First-principles data

Formula & Space group & measured & Functional & Remark & Result \\
\hline
RbSc(SeO3)2 & P63mc, #186 & a = 5.593, c = 12.233 Å (298 K, diffraction) & DFT (LDA) & - & lattice constant a 5.568 Å; lattice constant c 11.403 Å \\
NaV2O5 & Pmmn, #59 & - & RPBE & of the electrons alone, at long wavelengths & refractive index 2.51; birefringence 1.39 \\
K3SmGa3B12S12I & P6322, #182 & a = 12.921, c = 9.318 Å (293 K, diffraction) & r2SCAN+rVV10 & - & lattice constant a 12.825 Å; lattice constant c 9.279 Å \\
zinc oxide & - & longitudinal speed of sound = 6.4 km/s (zincite), transverse speed of sound = 2.803 km/s (zincite, polycrystal, 298 K, 99% dense, ultrasonic interferometry), Debye temperature = 416 K (wurtzite, calorimetric, low-temperature limit) & rVV10 & - & longitudinal speed of sound 5.83 km/s; transverse speed of sound 2.72 km/s; Debye temperature 393 K \\
siderite (iron carbonate) & - & bulk modulus = 123.7 GPa (siderite, adiabatic) & r2SCAN+D4, under hydrostatic pressure & - & bulk modulus 123 GPa \\
PbBi2S4 & Pnma, #62 & - & r2SCAN0 & it relaxed far from the starting structure & isotropic shear modulus 19.9 GPa; isotropic Young's modulus 48.6 GPa; isotropic Poisson's ratio 0.219; elastic constant C11 35.1 GPa; elastic constant C12 18.1 GPa; elastic constant C13 -1.2 GPa \\
dicalcium cuprate & Immm, #71 & ordered moment = 0.09 μB (quasi one-dimensional corner-sharing Cu-O chain structure, single crystal, for Cu, zero-field muon spin relaxation) & revPBE & - & spin moment of Cu 0.28 μB \\
Cs2ZnGe3Te8 & P212121, #19 & - & DFT-r2SCAN & - & cohesive energy 2.84 eV per atom \\
zinc selenite & Pbca, #61 & - & r2SCAN+D3 & - & computed least direct gap 4.71 eV \\
GdCOB & Cm, #8 & static permittivity = 9.4 (along a, capacitance at 100 kHz) & HSE06+D3 & - & static permittivity 10 \\
tetragonal dimanganese antimonide & P4/nmm, #129 & formation enthalpy = -7.8 kcal/mol (298 K) & HSE06, corrected for spin-orbit coupling & - & energy of formation -0.2 eV/atom \\
YNiSi3 & Cmmm & a = 3.93, b = 21.021, c = 3.96 Å (single crystal, single-crystal X-ray diffraction, on the paper's own axes) & BEEF-vdW & - & lattice constant a 3.937 Å; lattice constant b 21.056 Å; lattice constant c 3.955 Å \\
β-pyrochlore KOs2O6 & - & Debye temperature = 280 K (β-pyrochlore) & optB88-vdW & - & longitudinal speed of sound 6.03 km/s; transverse speed of sound 3.50 km/s; Debye temperature 473 K \\
BaGa4Se7 & Pc & a = 7.625, b = 6.511, c = 14.702 Å (X-ray diffraction, on the paper's own axes) & r2SCAN0 & - & lattice constant a 7.664 Å; lattice constant b 6.559 Å; lattice constant c 14.833 Å; cell angle β 120.90 degrees \\
sodium sulfite & P-3, #147 & a = 5.45, c = 6.14 Å (G3_2) & optB86b-vdW & - & lattice constant a 5.479 Å; lattice constant c 6.074 Å \\
otavite (CdCO3) & R-3c & - & vdW-DF2 & - & elastic constant C33 90.6 GPa; elastic constant C44 30.5 GPa; elastic constant C66 40.9 GPa \\